Calculated properties

Aluminum replacing tin (next to 5 S and 1 Se) in ordered SnS1.5Se0.5 [Imm2, orthorhombic] (doped with 25% aluminum) was studied in DFT-r2SCAN, where its computed largest energy gap near the Fermi level equals 0.609 eV and its computed energy gap between occupied and unoccupied states equals 0.000 eV. The (010) surface of PdNiGe2 [Pmn21] (11.2 Å film) was studied in DFT-PBEsol, where its surface energy γ equals 1.68 J m⁻². Within DFT (LDA), the (010) surface plane of MgZn2S3 (magnesium zinc sulfide) [Cc, monoclinic] (17.2 Å thick film) is found to have an electron affinity χ of 3.65 eV. A neutral O vacancy (site 1 of 6) in In2GaAlO6 [Cm] (30-atom cell) was studied in HSE06@PBE, where its computed largest energy gap near the Fermi level equals 2.576 eV and its computed energy gap between occupied and unoccupied states equals 2.576 eV. Silicon replacing gallium (site 1 of 2) in InGaAlP3 (indium gallium aluminum phosphide) [C2, monoclinic] (1/6 substitution) was studied in DFT-PBEsol, where its length of lattice vector a equals 5.610 Å, its b equals 16.60 Å, its unit-cell parameter c equals 5.608 Å, its average distance from the impurity site to the 4 nearest atoms equals 2.287 Å and its change in average atomic volume equals -0.478 %. Within DFT-PBEsol, a neutral platinum self-interstitial in Pt (supercell of 27 atoms) is found to have a density of states within about 0.4 eV of the Fermi energy of 1.365 states/eV per atom. Within PBE+D3(BJ), Nb substituting for Ti in TiSnS4 [P2/m] (1 in 4) is found to have a density of states within about 0.4 eV of the Fermi energy of 0.211 states/eV per atom. Within SCAN, As3B3GaSb [Pmm2, orthorhombic] is found to have a computed largest energy gap near the Fermi level of 0.471 eV and a computed energy gap between occupied and unoccupied states of 0.471 eV. Within DFT-PBE, the (001) surface plane of ReSi (rhenium silicide) [P213, cubic] (7.1 Å thick film) (remark: doubtful: it includes the strain energy of another functional's geometry) is found to have a surface energy γ of 2.48 J m⁻². ordered In0.5Ga0.1Al0.4Sb [Pm, monoclinic] was studied in PET-OMAD-S (machine-learned potential), where its ΔH_f equals -0.08 eV per atom. Within DFT-PBE, Ba2MnO3 [C2/c] (remark: not the ground state) is found to have a V/N of 18.2 Å^3/atom. As measured, Ba2MnO3 (Cc) has a volume of 17.88 Å³/atom (diffraction). Hf substituting for Ta in TaNbRu2 [P4/mmm] (1 in 8) was studied in DFT-r2SCAN (remark: doubtful: it includes the strain energy of another functional's geometry), where its ΔE_sub equals -0.69 eV.